DFT results

SrMg5Te6 in C2/m by DFT-PBEsol -> volume 27.5 Å³/atom
orthorhombic Nb2O5 (niobium oxide) in Pnma by PET-OMat-S (machine-learned potential) -> volume 14.9 Å³/atom [experimental value: Nb2O5 (C2/c): volume 11.91 Å³/atom (diffraction)]
orthorhombic NbCo intermetallic in Pnma by PET-OMat-S (machine-learned potential) -> volume 14.3 Å³/atom
cubic PuB12 (plutonium boride) in Fm-3m by MACE-MPA-0 (machine-learned potential) -> volume 8.1 Å³/atom
rhombohedral Cd7Se5Te2 in R3m by DFT (r2SCAN) -> volume 30.6 Å³/atom
orthorhombic Rb2PdF3I in Amm2 by SevenNet-l3i5 (machine-learned potential) -> volume 24.9 Å³/atom
tetragonal Au12In3Sn intermetallic in P4/mmm by HSEsol -> volume 17.9 Å³/atom
Na2Ga2S3Se in R3m by r2SCAN+D3(BJ) -> volume 25.1 Å³/atom
Ti5Fe in C2/m by DFT-PBEsol -> volume 15.1 Å³/atom
orthorhombic Co5NiSn6 intermetallic in Cmmm by DFT (r2SCAN) -> volume 15.4 Å³/atom
KAg3HfTe4 in P-43m by DFT-PBEsol -> volume 33.8 Å³/atom
C14 Laves phase TaCo2, uniaxial strain ε = +3% along [11-20] by DFT (r2SCAN) -> volume 12.5 Å³/atom [experimental value: unstrained TaCo2 (Fd-3m): volume 12.59 Å³/atom (diffraction)]